## Mn3Se4 [P63/m], no spin
PBEsol results
N(E) within ~0.4 eV of EF: 1.007 states/eV per atom
energy relative to the FM-initialized state: 186.0 meV per Mn atom

## vanadium molybdenum selenide (V2MoSe6) [P-6m2], +2% [11-20] uniaxial strain, lateral dimensions fixed
r2SCAN+rVV10 results
total magnetic moment per atom: 0.2 μ_B/atom

## platinum silicide (Pt2Si3) [P6_3/mmc], uniaxial strain ε = -0.5% along [11-20]
r²SCAN results
N(E) within ~0.2 eV of EF: 0.252 states/eV per atom
total energy per atom referenced to zero strain: 0.101 meV per atom
uniaxial stress (tension positive): -0.499 GPa

## trigonal YOF
GW (G0W0@PBE) results
computed electronic band gap: 6.9 eV
expt.: band gap = 7.2 eV (powder)

## Fe2Mn3Pt2Ni intermetallic [Amm2]
PET-OMat-S (machine-learned potential) results
remark: doubtful: it relaxed to a cell whose proportions differ from the given one's by over 8%
E_f: -0.1 eV per atom

## Sc3TiSn2N2 [P3m1], -1.6% biaxial strain in the (0001) plane
LDA results
computed electronic band gap: 0.0 eV

## ScCuP2Se6 [P-31c]
LDA results
computed electronic band gap: 0.7 eV

## AsGaCl6 [R-3]
r²SCAN results
stiffness matrix element C33: 81.88 GPa
stiffness matrix element C44: 33.51 GPa
Poisson's ratio (Voigt–Reuss–Hill average): 0.214
vL (polycrystal): 4.606 km s⁻¹
transverse acoustic velocity vT in polycrystalline form: 2.777 km s⁻¹
Debye temperature ΘD from the average sound velocity: 323.5 K

## ZrSeTe [P2/m]
PET-MAD-S 1.6 (machine-learned potential) results
remark: doubtful: it includes the strain energy of another functional's geometry
energy relative to the ordered C2/m structure: 4.791 meV per atom

## C10H14N4O3 [P-1]
TASK results
remark: doubtful
hole conductivity effective mass (directional harmonic mean): 8.684 m_e

## Ce2CuO4 [I4/mmm]
SevenNet-l3i5 (machine-learned potential) results
wavenumber of the lowest-lying optical phonon at the Brillouin zone centre (negative if imaginary): 94.53 1/cm

## Ruddlesden-Popper Sr2TiO4, +1.5% biaxial (001) strain at constant perpendicular cell length
PBEsol results
average nearest-neighbor distance: 2.116 Å
minimum first-shell coordination distance d_min of Ti: 1.967 Å
longest Ti bond length in the first coordination shell: 1.977 Å

## sodium copper iodide (NaCuI6) [P-1]
PBEsol results
hole conductivity effective mass (directional harmonic mean): 0.918 m_e
G_VRH: 4.58 GPa
modulus of elasticity (Hill average): 11.62 GPa
Poisson's ratio (Voigt–Reuss–Hill average): 0.269
vL (polycrystal): 1.792 km s⁻¹

## scandium indium aluminum nitride (ScIn3AlN5) [Imm2]
MACE-MPA-0 (machine-learned potential) results
compression modulus: 129 GPa

## indium aluminum antimonide (InAl4Sb5) [Imm2]
revM06 results
computed electronic band gap: 2.8 eV

## yttrium cobalt fluoride (YCoF5) [C2/c]
PBEsol results
maximum atom-resolved spin moment: 2.685 μB